DFT results

| Formula | Space group | measured | Theory | Remark | Total magnetic moment per atom [Bohr magnetons per atom] |
|---|---|---|---|---|---|
| hcp Gd | P63/mmc | saturation moment per atom = 7.55 μB (literature value for single crystal) | r²SCAN+rVV10 | - | 7.93 |
| lacunar spinel GaV4S8 | No. 216 | saturation moment per atom = 0.062 μB | vdW-DF3-opt2 | - | 0.06 |
| monoclinic chromium fluoride CrF2 | No. 14 | - | PBE0 | in its own antiferromagnetic order | 0.00 |
| cubic Laves phase TaCo2 | - | - | DFT (LDA) | - | 0.00 |